First-principles data

orthorhombic CSiO4 (F222, orthorhombic) by GGA-PBE -> density ρ 2.683 g/cm^3, average nearest-neighbour interatomic distance 1.458 Å, cell length a 4.255 Å, b 8.804 Å, c-axis length 13.76 Å, mean distance between the carbon site and the 4 closest atoms 1.400 Å
trigonal ordered In0.5Ga0.25Al0.25Sb (P3m1, trigonal) by GGA-PBE -> density ρ 5.077 g/cm^3, average nearest-neighbour interatomic distance 2.757 Å, cell length a 4.530 Å, c-axis length 14.97 Å, mean distance between the antimony site and the 4 closest atoms 2.786 Å
tetragonal SnCoBaS4 (I-4, tetragonal) by GGA-PBE -> density ρ 3.749 g/cm^3, average nearest-neighbour interatomic distance 2.460 Å, cell length a 7.995 Å, c-axis length 6.142 Å, mean distance between the sulfur site and the 2 closest atoms 2.372 Å
trigonal PbSi3C2Ge2 (P3m1, trigonal) by rev-vdW-DF2 -> density ρ 5.745 g/cm^3, average nearest-neighbour interatomic distance 2.124 Å, cell length a 3.199 Å, c-axis length 15.03 Å, mean radius of the first coordination shell around the lead site 2.688 Å
In2AsAlN4 (I-42m) by GGA-PBE -> density ρ 5.568 g/cm^3, average nearest-neighbour interatomic distance 2.017 Å, cell length a 4.904 Å, c-axis length 9.610 Å, mean distance between the arsenic site and the 4 closest atoms 2.184 Å
CuGaCr4S8 (F-43m) by GGA-PBE -> density ρ 3.999 g/cm^3, average nearest-neighbour interatomic distance 2.334 Å, cell length a 9.976 Å, mean distance between the gallium site and the 4 closest atoms 2.330 Å; vs expt.: a = 9.907 Å (cubic breathing pyrochlore (A-site ordered spinel), 35 K, powder XRD)
rhombohedral Ni2Pd2Mn3 (R3m, rhombohedral) by GGA-PBE (remark: not the ground state; doubtful) -> density ρ 9.254 g/cm^3, average nearest-neighbour interatomic distance 2.560 Å, cell length a 2.642 Å, c-axis length 44.09 Å, mean distance between the manganese site and the 12 closest atoms 2.587 Å
NaGaSe2 (I4/mcm) by GGA-PBE -> density ρ 4.364 g/cm^3, average nearest-neighbour interatomic distance 2.653 Å, cell length a 7.690 Å, c-axis length 6.450 Å, mean radius of the first coordination shell around the sodium site 3.261 Å
orthorhombic HfWSi2 (Pmc2_1, orthorhombic) by GGA-PBE -> density ρ 11.06 g/cm^3, average nearest-neighbour interatomic distance 2.546 Å, cell length a 4.044 Å, b 4.964 Å, c-axis length 6.262 Å, mean distance between the hafnium site and the 7 closest atoms 2.674 Å
monoclinic NbLiSO (Pm, monoclinic) by GGA-PBE -> density ρ 3.813 g/cm^3, average nearest-neighbour interatomic distance 2.046 Å
tetragonal Ga5PtW2 (P4/mmm, tetragonal) by GGA-PBEsol -> density ρ 12.50 g/cm^3, average nearest-neighbour interatomic distance 2.680 Å, cell length a 3.791 Å, c-axis length 8.423 Å, mean distance between the gallium site and the 12 closest atoms 2.789 Å
Ca (Im-3m) by GGA-PBEsol -> density ρ 1.644 g/cm^3, average nearest-neighbour interatomic distance 3.747 Å, cell length a 4.326 Å, mean distance between the calcium site and the 8 closest atoms 3.747 Å; vs expt.: density 1.52 g/cm³ (bcc, 753 K), a = 4.477 Å (γ (bcc), above 464 C)
rhombohedral ordered MnS0.25Se0.25Te0.5 (R3m, rhombohedral) by GGA-PBE -> density ρ 4.371 g/cm^3, average nearest-neighbour interatomic distance 2.574 Å, cell length a 4.260 Å, c-axis length 42.50 Å, mean distance between the manganese site and the 4 closest atoms 2.632 Å
rhombohedral Ga2YLaO6 (R32, rhombohedral) by GGA-PBEsol -> density ρ 6.783 g/cm^3, average nearest-neighbour interatomic distance 2.035 Å, cell length a 5.478 Å, c-axis length 13.09 Å, mean distance between the gallium site and the 6 closest atoms 1.973 Å
monoclinic ZrHfCN (P2/m, monoclinic), initially P2/m, polymorph 2 by GGA-PBEsol -> density ρ 10.20 g/cm^3, average nearest-neighbour interatomic distance 2.279 Å, cell length a 5.609 Å, b 3.242 Å, c-axis length 10.76 Å, interaxial angle β in the conventional cell 99.97 deg
monoclinic MoTiNb2O8 (Cm, monoclinic) by GGA-PBEsol (remark: not the ground state) -> density ρ 5.032 g/cm^3, average nearest-neighbour interatomic distance 1.913 Å, cell length a 12.09 Å, b 4.007 Å, c-axis length 6.528 Å, interaxial angle β in the conventional cell 107.2 deg
fcc Fe (Fm-3m) by GGA-PBE (remark: not the ground state) -> density ρ 8.804 g/cm^3, average nearest-neighbour interatomic distance 2.460 Å, cell length a 3.480 Å, mean distance between the iron site and the 12 closest atoms 2.460 Å; vs expt.: density 7.65 g/cm³ (γ, fcc, high-temperature phase), a = 3.623 Å (diffraction)
hexagonal InBe3 (P-6m2, hexagonal) by GGA-PBEsol -> density ρ 4.448 g/cm^3, average nearest-neighbour interatomic distance 2.380 Å, cell length a 2.833 Å, c-axis length 7.617 Å, mean distance between the indium site and the 12 closest atoms 2.821 Å
Nb2SSeTe2 (P3m1) by rev-vdW-DF2 -> density ρ 6.528 g/cm^3, average nearest-neighbour interatomic distance 2.668 Å, cell length a 3.492 Å, c-axis length 13.30 Å, mean distance between the niobium site and the 6 closest atoms 2.679 Å
trigonal SnCu2ZnO5 (P3m1, trigonal) by rev-vdW-DF2 -> density ρ 5.736 g/cm^3, average nearest-neighbour interatomic distance 1.966 Å, cell length a 3.242 Å, c-axis length 12.44 Å, mean distance between the copper site and the 3 closest atoms 1.895 Å
tetragonal SnCdSeTe (P4/mmm, tetragonal) by GGA-PBE -> density ρ 6.486 g/cm^3, average nearest-neighbour interatomic distance 3.011 Å, cell length a 4.258 Å, c-axis length 6.180 Å, mean distance between the cadmium site and the 6 closest atoms 3.037 Å
cubic ordered Ba0.5Sr0.5HfO3 (Fm-3m, cubic) by GGA-PBEsol -> density ρ 8.012 g/cm^3, average nearest-neighbour interatomic distance 2.234 Å
tetragonal In3Si6N11 (P4bm, tetragonal) by GGA-PBEsol -> density ρ 4.779 g/cm^3, average nearest-neighbour interatomic distance 1.800 Å, cell length a 9.749 Å, c-axis length 4.877 Å, mean radius of the first coordination shell around the indium site 2.375 Å
Janus SnSSe by PBE+D3(BJ) -> density ρ 5.315 g/cm^3, average nearest-neighbour interatomic distance 2.640 Å, cell length a 3.749 Å, c-axis length 5.897 Å, mean distance between the tin site and the 6 closest atoms 2.654 Å
cubic AgLi3 (Fm-3m, cubic), (001) plane strained biaxially by +0.8% by GGA-PBEsol -> density ρ 3.300 g/cm^3, average nearest-neighbour interatomic distance 2.760 Å, shortest Ag–X distance (X in the first shell) 2.760 Å, first-shell Ag bond distance (max.) 2.760 Å, strain perpendicular to the (001) plane -1.269 %
rhombohedral Os2LiNa2O6 (R-3, rhombohedral) by GGA-PBE -> density ρ 7.107 g/cm^3, average nearest-neighbour interatomic distance 2.070 Å, cell length a 4.967 Å, c-axis length 17.36 Å, mean distance between the sodium site and the 11 closest atoms 2.619 Å
orthorhombic CSi3O8 (Fmm2, orthorhombic) by GGA-PBE -> density ρ 1.948 g/cm^3, average nearest-neighbour interatomic distance 1.518 Å, cell length a 5.080 Å, b 12.52 Å, c-axis length 12.02 Å, mean distance between the carbon site and the 4 closest atoms 1.383 Å
fluorite-type germanium dioxide, P = 6 GPa by LDA -> density ρ 6.746 g/cm^3, average nearest-neighbour interatomic distance 2.030 Å, minimum pair distance r_min around Ge sites 2.030 Å; vs expt.: GeO2 (phase not stated) at ambient pressure: density 4.25 g/cm³
orthorhombic MgCaAsI (Pmm2, orthorhombic) by GGA-PBEsol -> density ρ 3.091 g/cm^3, average nearest-neighbour interatomic distance 2.719 Å, cell length a 4.498 Å, b 4.709 Å, c-axis length 6.751 Å, mean distance between the magnesium site and the 2 closest atoms 2.517 Å
hexagonal ordered ReS0.5Se1.5 (P-6m2, hexagonal) by PBE+D3(BJ) -> density ρ 9.689 g/cm^3, average nearest-neighbour interatomic distance 2.483 Å, cell length a 3.163 Å, c-axis length 25.37 Å, mean distance between the rhenium site and the 6 closest atoms 2.501 Å
trigonal AuSbTe2 (P3m1, trigonal) by GGA-PBEsol -> density ρ 7.034 g/cm^3, average nearest-neighbour interatomic distance 2.770 Å, cell length a 4.893 Å, c-axis length 6.535 Å, mean distance between the tellurium site and the 4 closest atoms 2.844 Å
trigonal AuK2Cl3 (P-3m1, trigonal) by GGA-PBEsol -> density ρ 4.046 g/cm^3, average nearest-neighbour interatomic distance 2.924 Å, cell length a 4.285 Å, c-axis length 9.848 Å, mean distance between the potassium site and the 6 closest atoms 3.083 Å